Calculated properties

In the lab, Na2BeF4 (Pnma) shows a volume of 12.49 Å³/atom (diffraction). According to r2SCAN+rVV10, olivine-type Na₂BeF₄ has a volume per atom of 12 A^3/atom.